ordered Ga0.75Al0.25P [P3m1, #156] by GFN1-xTB (tight binding) => volume per atom 22.2 Å³ per atom
rutile TiO2 [P42/mnm], +1.2% biaxial strain in the (001) plane by SevenNet-0 (machine-learned potential) => volume per atom 10.9 Å³ per atom; vs lab value: unstrained TiO2 (P42/mnm): volume = 10.41 Å³/atom (diffraction)
MgGa3 [Pm-3m, #221] by DFT-PBEsol (remark: without LO-TO splitting) => top zone-centre optical mode 228 cm-1
CO2 [C2221] by PBE0@PBE => calculated direct band gap 10.21 eV
KGeAsI2 [P-6m2, #187], at 1.5 GPa by revPBE => volume per atom 37.1 Å³ per atom
AuSbSSe [R3m, #160] by MACE-MPA-0 (machine-learned potential) => volume per atom 29.9 Å³ per atom
CsCl-type InRh by DFT-r2SCAN => volume per atom 16.5 Å³ per atom; vs lab value: volume = 16.32 Å³/atom (diffraction)
CsO [Immm, #71], +3% uniaxial strain along [001], other dimensions held by WC => calculated electronic band gap 1.80 eV
ordered AlP0.5Sb0.5 [P3m1, #156], -1% uniaxial strain along [11-20] by DFT-r2SCAN => hole effective mass (harmonic mean over directions) 0.284 m_0, total energy per atom referenced to zero strain 0.830 meV/atom, uniaxial stress (tension positive) -1.083 GPa
Ti2AlN3 [P63mc] by MACE-MPA-0 (machine-learned potential) => formation energy -1.39 eV/atom
ordered Cs0.5Rb0.5I4 [Pc, #7], +2% biaxial strain in the (001) plane by PET-MAD-S 1.6 (machine-learned potential) => total energy per atom referenced to zero strain 1.556 meV/atom, avg. in-plane stress (+ = tension) 0.249 GPa
PtPdSe4 [P21/c, #14], -3% biaxial strain in the (010) plane by DFT-PBEsol => total energy per atom referenced to zero strain 14.38 meV/atom, avg. in-plane stress (+ = tension) -3.618 GPa
EuV6Ge6 [P6/mmm, #191] by PBE+U => formation energy -0.31 eV/atom
RuPtNi2Si4 [Pm, #6] by DFT-PBE => density of states N(E) averaged over approximately E_F ± 0.2 eV 0.357 states/eV per atom
MoW2O9 [Cmmm, #65], +3% uniaxial strain along [001], other dimensions held by r2SCAN+rVV10 => calculated direct band gap 1.361 eV
anti-ReO3 Cu3N, -1.2% uniaxial strain along [001] by DFT-PBEsol => lowest zone-centre optic mode frequency (negative when imaginary) 87.28 cm-1